PW91+SOC predicts that NaCl-type AgCl has a theoretical smallest direct gap of 3.156 eV. Measurements on it find a smallest direct gap of 5.1 eV (roughly, at an unstated temperature, from the absorption edge). HSE06@PBE gives Al4Se3S (P3m1) a theoretical smallest direct gap of 3.058 eV. HSE06@PBE predicts that Al₅InSb₆ (C222) (uniaxial strain ∥ [100]: +3.6%, transverse dimensions constant) has a theoretical smallest direct gap of 1.477 eV. GW (G0W0 from PBE) predicts that ε-FeSi (remark: doubtful: the step to a band edge, which was taken from another method's bands, may not hold here) has a theoretical smallest direct gap of 0.212 eV. Experimentally, FeSi (P213) has a smallest direct gap of 0.07 eV (cubic FeSi (B20), single crystal, 7 K, spectroscopic ellipsometry). r²SCAN0 gives TaTiGaO₆ (P4₂nm) (under 2.5 GPa pressure) a theoretical smallest direct gap of 4.547 eV. RPBE gives NbLuO₄ (Pmc2₁) a theoretical smallest direct gap of 2.941 eV. mBJ predicts that ZrGeSi₄N₈ (Pm) (uniaxial [001] strain of +3%) has a theoretical smallest direct gap of 3.183 eV. HSE06@PBE predicts that Nb₃TaN₄ (Pmm2) has a theoretical smallest direct gap of 1.278 eV. GW (G0W0 from PBE) gives rutile-type SiO₂ (under 3 GPa pressure) a theoretical smallest direct gap of 7.965 eV. As measured, SiO2 (P42/mnm) at ambient pressure has an optical gap of 8.75 eV (single crystal, 290 K, optical absorption threshold). MS2 predicts that TlAlSiO4 (P63) has a theoretical smallest direct gap of 4.451 eV. HSE06@PBE predicts that BiOCl (Pnma) has a theoretical smallest direct gap of 4.383 eV. In experiments on BiOCl (P4/nmm), the smallest direct gap is 3.5 eV (298 K, optical absorption). PW91 gives Cr₂Rb₂O₇ (C2/c) (uniaxial [010] strain of +1.5%) a theoretical smallest direct gap of 2.784 eV. GLLB-SC gives GaScN₂ (R3̄m) a theoretical smallest direct gap of 3.951 eV. GW (G0W0 from PBE) gives rutile HfO₂ (biaxial ε∥ = -0.8%, (001) plane) a theoretical smallest direct gap of 5.815 eV. Experiment gives unstrained HfO2 (phase not stated) a smallest direct gap of 5.9 eV. HSEsol predicts that Y₂SiGeO₇ (Cm) (uniaxial [010] strain of -3%) has a theoretical smallest direct gap of 6.181 eV. B3LYP gives 2H-ScCuO2 (P63/mmc) (-1.2% biaxial strain in the (10-10) plane) a theoretical smallest direct gap of 4.138 eV. When unstrained ScCuO2 (3-layer polytype, R-3m) is measured, the optical gap is 3.88 eV (powder, UV-vis absorption spectra).